When MoTaW (Fmm2, No. 42) (-1.5% biaxial strain in the (001) plane) is calculated with EAM (force field), the E_strain is 10.48 meV atom⁻¹ and the mean in-plane stress σ_∥ (positive = tensile) is -7.034 GPa.

We ran DFT-PBE on YScAlN3 (I4mm) (at 12 GPa) and found that its V/N is 11.3 Å^3/atom.

When HfSiC2 (P63mc) is calculated with hybrid DFT (HSE06), the computed band gap is 1.66 eV.

When unstrained Al (Fm-3m) is measured, the volume is 16.41 Å³/atom (diffraction). When hcp aluminum (-2.4% biaxial strain in the (0001) plane) is calculated with MEAM (force field), the V/N is 16.2 Å^3/atom.

When Cr3N4Ta3W2 (P4mm, No. 99) (at 6 GPa) is calculated with PET-OMat-S (machine-learned potential), the V/N is 11.3 Å^3/atom.

When O4RuV (Cmmm, No. 65) (on the lattice of NbRuO4) is calculated with DFT (r2SCAN), the average DOS within approximately ±0.2 eV of the Fermi level is 0.456 states/eV per atom, the spin polarisation in the vicinity of the Fermi level is -43.25 % and the maximum atom-resolved spin moment is 1.464 μB.

When manganese(III) phosphate (Cmcm, No. 63) is calculated with DFT-PBEsol, the net magnetic moment μ is 0.67 μB/atom.

When ordered InAs0.5P0.5 (P-4m2, No. 115) (+1.2% biaxial strain in the (001) plane) is calculated with DFT (r2SCAN) (remark: without LO-TO splitting), the highest Γ-point phonon frequency is 294 1/cm.

When AlGa3In2N6 (P31m, No. 157) (-3% uniaxial strain along [1-100]) is calculated with DFT (r2SCAN), the hole eff. mass (directional harmonic avg.) is 0.436 m_e, the E_strain is 9.059 meV atom⁻¹ and the longitudinal stress in uniaxial tension (+) or compression (−) is -7.829 GPa.

We ran PET-OMAD-S (machine-learned potential) on ordered In0.2Al0.8P0.4As0.6 (R3m, No. 160) (-1% uniaxial strain along [0001]) and found that its V/N is 22.7 Å^3/atom.

We ran GFN1-xTB (tight binding) on PtSe4Zr (P-3m1, No. 164) (+1.6% biaxial strain in the (0001) plane) (remark: doubtful: it relaxed to a cell whose proportions differ from the given one's by over 8%) and found that its average DOS within approximately ±0.2 eV of the Fermi level is 0.404 states/eV per atom, its E_strain is 3.820 meV atom⁻¹ and its mean in-plane stress σ_∥ (positive = tensile) is 1.646 GPa.

We ran DFT-PBE on ordered Sn0.5Ge0.5Si2N4 (Pm, No. 6) (+0.5% biaxial strain in the (001) plane) and found that its largest Ge–ligand distance in the first coordination shell is 1.906 angstrom and its ε_zz (z normal to the (001) plane) is -0.348 %.

We ran SevenNet-0 (machine-learned potential) on AuCuIn (P6_3/mmc, No. 194) (remark: without LO-TO splitting) and found that its highest Γ-point phonon frequency is 140 1/cm.

We ran MACE-MPA-0 (machine-learned potential) on HfTiO4 (I-4m2) (+0.8% biaxial strain in the (001) plane) and found that its E_strain is 1.400 meV atom⁻¹ and its mean in-plane stress σ_∥ (positive = tensile) is 2.147 GPa.

We ran DFT-PBE on AlBi2FeO6 (R3, No. 146) and found that its maximum atom-resolved spin moment is 3.957 μB.

When niobium monohydride (I4/mmm, No. 139) (+1.5% biaxial strain in the (001) plane, other dimensions held) is calculated with DFT (r2SCAN), the lowest zone-center optical phonon frequency (negative if imaginary) is -418.5 1/cm.

When CoMn2Ru (Pmmm, No. 47) is calculated with DFT-PBE, the average DOS within approximately ±0.2 eV of the Fermi level is 1.566 states/eV per atom, the ⟨v_F⟩ is 2.527 10⁵ m/s, the spin polarisation in the vicinity of the Fermi level is 15.83 % and the maximum atom-resolved spin moment is 2.141 μB.

We ran DFT-PBE on Zn2Hg3SeTe4 (Imm2) and found that its V/N is 31.7 Å^3/atom.

We ran GW (G0W0 from PBE) on La2SSe2 (P-6m2, No. 187) (-1.5% biaxial strain in the (10-10) plane) and found that its computed minimum direct band gap is 2.467 eV.

Measurements on ZrTiO4 (orthorhombic, Pbcn) find a density of 5.15 g/cm³ (theoretical density from unit cell). We ran DFT-PBE on ZrTiO4 (P21/m) and found that its length of lattice vector a is 5.369 angstrom, its length of lattice vector b is 3.460 angstrom, its unit-cell parameter c is 7.413 angstrom, its density is 5.027 g/cm^3, its ⟨d_NN⟩ is 1.977 angstrom and its lattice parameter β (conventional cell) is 103.0 °.

We ran DFT-PBE on Co6TaW (P-6m2, No. 187) (-2% biaxial strain in the (10-10) plane) (remark: doubtful) and found that its average DOS within approximately ±0.2 eV of the Fermi level is 0.982 states/eV per atom and its E_strain is 14.50 meV atom⁻¹.

As measured, Co2FeAl (L2_1 Heusler, partly disordered, Fm-3m) has a saturation moment per atom of 1.323 μB (SQUID magnetometry). When Co2FeAl (P4/mmm) is calculated with DFT-PBEsol, the net magnetic moment μ is 1.26 μB/atom.

When Hf2Si2PI (P4mm) (-2% uniaxial strain along [001]) is calculated with DFT-PBEsol, the average DOS within approximately ±0.2 eV of the Fermi level is 0.204 states/eV per atom, the E_strain is 1.873 meV atom⁻¹ and the longitudinal stress in uniaxial tension (+) or compression (−) is -1.347 GPa.

When Zn5S2Se2Te (R3m) (-0.8% biaxial strain in the (0001) plane) is calculated with DFT-PBEsol, the ε_zz (z normal to the (0001) plane) is 0.517 %.